Simulation summary

ScAl(BO3)2 in R-3 by DFT-r2SCAN => bulk modulus B_0 200 GPa
titanium oxide (TiO2) in P2_1/c, #14 by DFT-r2SCAN => bulk modulus B_0 226 GPa [expt.: TiO2 (rutile, P42/mnm): bulk modulus = 217.1 GPa (adiabatic)]
wolframite NiWO4 by r²SCAN+U => bulk modulus B_0 175 GPa [expt.: bulk modulus = 137 GPa (monoclinic wolframite, powder, high-pressure synchrotron XRD)]
MgSi7P2 in I-4m2 by DFT-r2SCAN => bulk modulus B_0 89 GPa
scandium tantalum nitride (Sc5Ta2N8) in C2/m, #12 by DFT-r2SCAN => bulk modulus B_0 208 GPa
sodium manganese iron oxide (NaMnFeO4) in Pmmn, #59 by DFT-r2SCAN => bulk modulus B_0 88 GPa
CsPd4Se2Cl4 in P-42m, #111 by DFT-r2SCAN => bulk modulus B_0 31 GPa
Zr2Sb in I4/mmm by DFT-r2SCAN => bulk modulus B_0 113 GPa
TaNbHg in P4/nmm by DFT-r2SCAN => bulk modulus B_0 129 GPa
WMoO6 in P21 by r²SCAN+rVV10 => bulk modulus B_0 48 GPa
Sc5Co4Ni4Si2 in I41/a by DFT-r2SCAN => bulk modulus B_0 141 GPa
Mg2Ti3Pd19Au4 intermetallic in C2/m, #12 by DFT-r2SCAN => bulk modulus B_0 171 GPa
hafnium osmium silicide (Hf2OsSi2) in P4/mbm, #127 by DFT-r2SCAN => bulk modulus B_0 201 GPa
tungsten oxide (WO3) in P-3, #147 by DFT-r2SCAN => bulk modulus B_0 129 GPa [expt.: WO3 (P21/c): bulk modulus = 27 GPa]
PtRhSbTe3 in P2_1, #4 by r²SCAN+rVV10 => bulk modulus B_0 108 GPa
C16H17O2N in P21 by r²SCAN+D4 => bulk modulus B_0 11 GPa
SrTa4Ru5 intermetallic in P4/mmm, #123 by DFT-r2SCAN => bulk modulus B_0 168 GPa
lithium niobium oxide (LiNbO2) in Cm, #8 by DFT-r2SCAN => bulk modulus B_0 132 GPa
calcium vanadium oxide (CaV2O6) in C2/m, #12 by r²SCAN+rVV10 => bulk modulus B_0 38 GPa [expt.: bulk modulus = 49.1 GPa (powder, high-pressure synchrotron X-ray diffraction)]
hafnium zirconium iodide (HfZrI8) in P2, #3 by DFT-r2SCAN => bulk modulus B_0 6 GPa
Ni7Pd5 in C2/m by DFT-r2SCAN => bulk modulus B_0 185 GPa
Al2SbSe in R3m by r²SCAN+D4 => bulk modulus B_0 34 GPa
Ag2HgGeSe2S2 in C2, #5 by r²SCAN+rVV10 => bulk modulus B_0 41 GPa
Si3N4 in C2/m, #12 by DFT-PBEsol => bulk modulus B_0 171 GPa [expt.: Si3N4 (β, P63/m): bulk modulus = 234 GPa (ceramic, hot-pressed, textured)]
scandium aluminum nitride (Sc5AlN6) in C2/m, #12 by DFT-r2SCAN => bulk modulus B_0 219 GPa
niobium molybdenum oxide (Nb2Mo2O11) in Imm2, #44 by r²SCAN+rVV10 => bulk modulus B_0 80 GPa
AgAlS2 in P-4m2 by r²SCAN+rVV10 => bulk modulus B_0 74 GPa
gallium telluride (Ga2Te3) in I-4, #82 by r²SCAN+rVV10 => bulk modulus B_0 33 GPa
RhBi2 in P-1 by r²SCAN+rVV10 => bulk modulus B_0 47 GPa
barium aluminum carbide (BaAl2C2) in P-3m1, #164 by DFT-r2SCAN => bulk modulus B_0 112 GPa
chromium tantalum molybdenum oxide (CrTa16Mo7O48) in P-1, #2 by r²SCAN+U => bulk modulus B_0 126 GPa
Cs2Sr2TiTa2O10 in Fmm2, #42 by DFT-r2SCAN => bulk modulus B_0 70 GPa